DFT results

DFT-LDA run on SnHg2Se4 in I-4, #82, -2% isotropic strain within the (001) plane finished: volume = 26 Å³/atom; vs expt.: unstrained SnHg2Se4 (I-4): volume 27.55 Å³/atom (diffraction)
PET-OMat-S (machine-learned potential) run on GaInRb2Se4 in I-42m, #121 finished: volume = 31 Å³/atom
SevenNet-l3i5 (machine-learned potential) run on CrN in I4/mmm, #139, uniaxially strained by -1.6% along [110] finished: energy relative to the unstrained cell = 0.249 meV/atom, uniaxial stress, positive in tension = -0.687 GPa
DFT (PBE) run on PtLi in P-6m2, #187 finished: density of states within about 0.2 eV of the Fermi level = 0.320 states/eV per atom, mean Fermi velocity = 8.564 10⁵ m/s
DFT (PBEsol) run on AlGaInP3 in Cm, #8, uniaxially strained by +0.5% along [010] finished: mean electron mass = 0.36 m_e
r2SCAN meta-GGA run on FeInO3 in R-3c, #167, same cell size and shape as InAlO3 finished: density of states within about 0.2 eV of the Fermi level = 0.412 states/eV per atom, spin polarisation near the Fermi level = -42.36 %, largest spin moment on one atom = 3.809 μB
HSE06 hybrid DFT run on Zn3PAs in Cmme finished: theoretical band gap = 0.0 eV
DFT (PBEsol) run on Co2NiAgAl4 in Pmmm finished: net moment = 0.1 μB/atom